At the r2SCANh level, monoclinic HfB₂O₅ (P2₁/c) shows an elastic stiffness coefficient c33 of 472 GPa, an elastic stiffness coefficient c44 of 163 GPa and an elastic stiffness coefficient c66 of 137 GPa. Experiment gives Zn (P63/mmc) a C33 of 61.6 GPa, a C44 of 38.8 GPa (single crystal, 300 K) and a C66 of 63 GPa (single crystal). At the r2SCAN+D3 level, hcp Zn (P6₃/mmc) shows an elastic stiffness coefficient c33 of 79.8 GPa, an elastic stiffness coefficient c44 of 52.4 GPa and an elastic stiffness coefficient c66 of 80.0 GPa. In the lab, SrCl2 (Fm-3m) shows a C44 of 9.72 GPa (195 K, ultrasonic pulse echo). At the LAK level, cubic SrCl₂ shows an elastic stiffness coefficient c33 of 79.6 GPa, an elastic stiffness coefficient c44 of 11.1 GPa and an elastic stiffness coefficient c66 of 11.1 GPa. According to vdW-DF2, antifluorite Be2B (Fm-3m) has an elastic stiffness coefficient c33 of 259 GPa, an elastic stiffness coefficient c44 of 140 GPa and an elastic stiffness coefficient c66 of 140 GPa. According to r2SCAN+D4, Nb2SnC MAX phase (P63/mmc) has an elastic stiffness coefficient c33 of 274 GPa, an elastic stiffness coefficient c44 of 109 GPa and an elastic stiffness coefficient c66 of 80.6 GPa. At the BLYP level, rhombohedral Ca₂N (R-3m) shows an elastic stiffness coefficient c33 of 50.3 GPa, an elastic stiffness coefficient c44 of 2.7 GPa and an elastic stiffness coefficient c66 of 35.1 GPa. In the lab, TiB2 (P6/mmm) shows a C33 of 439.3 GPa (single crystal), a C44 of 260 GPa (single crystal, dynamic resonance) and a C66 of 299 GPa (single crystal, 300 K, rectangular parallelepiped resonance). At the DFT-r2SCAN level, hexagonal TiB₂ shows an elastic stiffness coefficient c33 of 464 GPa, an elastic stiffness coefficient c44 of 266 GPa and an elastic stiffness coefficient c66 of 305 GPa. According to PBE+D3, C-type Sc₂O₃ has an elastic stiffness coefficient c33 of 273 GPa, an elastic stiffness coefficient c44 of 86.9 GPa and an elastic stiffness coefficient c66 of 86.9 GPa. As measured, AlSb (F-43m) has a C44 of 41 GPa. At the rev-vdW-DF2 level, AlSb (F-43m) shows an elastic stiffness coefficient c33 of 77.8 GPa, an elastic stiffness coefficient c44 of 37.5 GPa and an elastic stiffness coefficient c66 of 37.5 GPa. Experiment gives Cu (Fm-3m) a C44 of 75 GPa (cubic, single crystal, 298 K) and a C66 of 75.2 GPa (single crystal). At the PBE+D3 level, Cu (Fm-3m) shows an elastic stiffness coefficient c33 of 210 GPa, an elastic stiffness coefficient c44 of 98.8 GPa and an elastic stiffness coefficient c66 of 98.8 GPa. At the r2SCAN+D4 level, monazite NdPO₄ shows an elastic stiffness coefficient c33 of 212 GPa, an elastic stiffness coefficient c44 of 58.7 GPa and an elastic stiffness coefficient c66 of 55.5 GPa. In experiments on MnF2 (P42/mnm), the C33 is 165.3 GPa (295 K, average of earlier room-temperature measurements), the C44 is 30.9 GPa (295 K, average of earlier room-temperature measurements) and the C66 is 69.7 GPa (295 K, average of earlier room-temperature measurements). According to HSEsol, rutile MnF₂ has an elastic stiffness coefficient c33 of 177 GPa, an elastic stiffness coefficient c44 of 30.0 GPa and an elastic stiffness coefficient c66 of 75.1 GPa. Experimentally, RbBr (Fm-3m) has a C44 of 4.085 GPa (4.2 K). According to AM05, rock-salt RbBr (Fm-3m) has an elastic stiffness coefficient c33 of 25.7 GPa, an elastic stiffness coefficient c44 of 4.3 GPa and an elastic stiffness coefficient c66 of 4.3 GPa. When DyVO4 (I41/amd) is measured, the C66 is 15 GPa (tetragonal I4_1/amd, 298 K, Brillouin scattering). At the optB86b-vdW level, tetragonal DyVO₄ (I4₁/amd) shows an elastic stiffness coefficient c33 of 314 GPa, an elastic stiffness coefficient c44 of 46.4 GPa and an elastic stiffness coefficient c66 of 16.8 GPa. Experiment gives BaF2 (Fm-3m) a C44 of 25.4 GPa (single crystal, 300 K, adiabatic). At the LAK level, cubic BaF₂ shows an elastic stiffness coefficient c33 of 95.6 GPa, an elastic stiffness coefficient c44 of 26.4 GPa and an elastic stiffness coefficient c66 of 26.4 GPa. Experiment gives GaAs (F-43m) a C44 of 59.4 GPa (zinc blende). At the vdW-DF-cx level, zinc blende GaAs shows an elastic stiffness coefficient c33 of 106 GPa, an elastic stiffness coefficient c44 of 54.6 GPa and an elastic stiffness coefficient c66 of 54.6 GPa. In the lab, RbCl (Fm-3m) shows a C44 of 4.7 GPa (rock salt, single crystal). At the DFT-PBEsol level, rock salt RbCl (Fm-3m) shows an elastic stiffness coefficient c33 of 38.8 GPa, an elastic stiffness coefficient c44 of 5.1 GPa and an elastic stiffness coefficient c66 of 5.1 GPa. Experimentally, Tl (P63/mmc) has a C33 of 52.8 GPa (single crystal, 300 K, ultrasonic pulse-echo), a C44 of 7.26 GPa (single crystal, 300 K, ultrasonic pulse-echo) and a C66 of 2.7 GPa (hexagonal, single crystal, 298 K). At the rev-vdW-DF2 level, Tl (P63/mmc) shows an elastic stiffness coefficient c33 of 52.6 GPa, an elastic stiffness coefficient c44 of 7.9 GPa and an elastic stiffness coefficient c66 of 4.0 GPa. At the MS2 level, L12 ScAl₃ shows an elastic stiffness coefficient c33 of 193 GPa, an elastic stiffness coefficient c44 of 69.8 GPa and an elastic stiffness coefficient c66 of 69.8 GPa. As measured, Sr (Fm-3m) has a C44 of 9.9 GPa (from measured phonon spectra). At the BEEF-vdW level, cubic Sr (Fm-3m) shows an elastic stiffness coefficient c33 of 12.9 GPa, an elastic stiffness coefficient c44 of 11.2 GPa and an elastic stiffness coefficient c66 of 11.2 GPa. Experiment gives ErVO4 (I41/amd) a C33 of 313 GPa (Brillouin scattering), a C44 of 50.1 GPa (Brillouin scattering) and a C66 of 17.7 GPa (Brillouin scattering). At the r2SCAN+D3 level, zircon ErVO₄ shows an elastic stiffness coefficient c33 of 341 GPa, an elastic stiffness coefficient c44 of 51.8 GPa and an elastic stiffness coefficient c66 of 20.4 GPa. According to r2SCAN+rVV10, orthorhombic TiOCl (Pmmn) has an elastic stiffness coefficient c33 of 33.6 GPa, an elastic stiffness coefficient c44 of 13.1 GPa and an elastic stiffness coefficient c66 of 50.3 GPa. According to HSE06+D3, pyrochlore Yb₂Ti₂O₇ has an elastic stiffness coefficient c33 of 396 GPa, an elastic stiffness coefficient c44 of 113 GPa and an elastic stiffness coefficient c66 of 113 GPa. According to vdW-DF3-opt2, Sr2Co2O5 (Ima2) has an elastic stiffness coefficient c33 of 192 GPa, an elastic stiffness coefficient c44 of 46.6 GPa and an elastic stiffness coefficient c66 of 55.2 GPa. According to rev-vdW-DF2, cubic perovskite TlMnCl₃ (Pm-3m) has an elastic stiffness coefficient c33 of 65.4 GPa, an elastic stiffness coefficient c44 of 17.7 GPa and an elastic stiffness coefficient c66 of 17.7 GPa. At the r2SCAN+D4 level, orthorhombic ZrSi₂ (Cmcm) shows an elastic stiffness coefficient c33 of 303 GPa, an elastic stiffness coefficient c44 of 113 GPa and an elastic stiffness coefficient c66 of 118 GPa. Measurements on ZrC (Fm-3m) find a C44 of 159.3 GPa (rock salt, single crystal). At the rev-vdW-DF2 level, rock-salt ZrC (Fm-3m) shows an elastic stiffness coefficient c33 of 484 GPa, an elastic stiffness coefficient c44 of 153 GPa and an elastic stiffness coefficient c66 of 153 GPa. According to DFT-r2SCAN, cubic YbTe (Fm-3m) has an elastic stiffness coefficient c33 of 110 GPa, an elastic stiffness coefficient c44 of 22.1 GPa and an elastic stiffness coefficient c66 of 22.1 GPa. At the OFR2 level, filled skutterudite PrFe₄P₁₂ shows an elastic stiffness coefficient c33 of 340 GPa, an elastic stiffness coefficient c44 of 119 GPa and an elastic stiffness coefficient c66 of 119 GPa. At the MS2 level, AlTi₄N₃ MAX phase shows an elastic stiffness coefficient c33 of 393 GPa, an elastic stiffness coefficient c44 of 173 GPa and an elastic stiffness coefficient c66 of 163 GPa. According to rVV10, K2Zn(CN)4 (Fd-3m) has an elastic stiffness coefficient c33 of 28.1 GPa, an elastic stiffness coefficient c44 of 2.7 GPa and an elastic stiffness coefficient c66 of 2.7 GPa. When GdAl2 (Fd-3m) is measured, the C44 is 64.61 GPa (4 K, measured elastic constants). According to r2SCAN0, GdAl2 (Fd-3m) has an elastic stiffness coefficient c33 of 186 GPa, an elastic stiffness coefficient c44 of 64.1 GPa and an elastic stiffness coefficient c66 of 64.1 GPa.